With PET-MAD-S 1.6 (machine-learned potential), we obtain for wurtzite indium(III) nitride ((0001)-plane biaxial strain: +1.5%) an E(ε) − E(0) of 5.419 meV per atom and an average of the two in-plane principal stresses (tension taken as positive) of 3.643 GPa.

With GGA-PBEsol, we obtain for Hf2ZrC3 [I4/mmm] a unit-cell edge length a of 3.272 Å, a unit-cell edge length c of 13.88 Å, a density of 10.82 g/cm3 and a mean NN distance of 2.300 Å.

With r²SCAN, we obtain for Zn<sub>2</sub>CaSb<sub>2</sub> [P-3m1] ((0001)-plane biaxial strain: -0.5%) a volume of 25.3 A^3/atom. When unstrained Zn2CaSb2 (P-3m1) is measured, the volume is 25.50 Å³/atom (diffraction).

Calculations on NaAsCO [R3m] with GGA-PBE (remark: doubtful: it relaxed to a cell whose proportions differ from the given one's by over 8%) yield an average electron effective mass of 0.63 m0.

Calculations on Nb<sub>2</sub>TaTi [P4mm] (using the TiTaW<sub>2</sub> cell parameters) with GGA-PBEsol yield an in-plane ρ<sub>0</sub> × λ (⊥ c) of 4.170 10⁻¹⁶ Ω m² and an out-of-plane (c-axis) ρλ product of 5.500 10⁻¹⁶ Ω m².

Calculations on zincblende gallium(III) phosphide ((111)-plane biaxial strain: -1%) with HSE yield a theoretical E<sub>g</sub> (direct) of 2.978 eV. When unstrained GaP (F-43m) is measured, the smallest direct gap is 2.89 eV.

Calculations on Zn<sub>3</sub>STe<sub>2</sub> [I-4m2] with Stillinger-Weber (force field) yield an elastic tensor component C<sub>44</sub> of 32.08 GPa, a Poisson's ratio ν<sub>H</sub> in the Hill approximation of 0.331, a longitudinal sound speed in the polycrystalline material of 4.689 km s⁻¹, a polycrystalline transverse sound velocity of 2.358 km s⁻¹ and an elastic Debye temperature θ<sub>D</sub> of 267.5 K.

With GLLB-SC, we obtain for Al<sub>3</sub>BAs<sub>4</sub> [P-43m] a theoretical band-gap energy of 1.03 eV.

With r²SCAN, we obtain for Cs2TeI6 [Fm-3m] a volume of 46.8 A^3/atom.

With GGA-PBEsol, we obtain for TaMo [Pm-3m] a formation enthalpy of -0.19 eV/atom.

With PBEsol on HSE06 bands with spin–orbit coupling, we obtain for BAlN<sub>2</sub> [P3m1] an orientation-averaged electron mobility at 300 K of 136.2 cm²/(V s), an ab-plane electron mobility μ<sub>e</sub> at T = 300 K of 97.13 cm²/(V s) and an electron mobility μ<sub>e</sub> in the c direction at 300 K of 214.2 cm²/(V s).

Calculations on cubic boron arsenide [F-43m] ((001)-plane biaxial strain: +1.5%) with PET-OMat-S+D3(BJ) (machine-learned potential) yield an E(ε) − E(0) of 5.268 meV per atom and an average of the two in-plane principal stresses (tension taken as positive) of 4.139 GPa.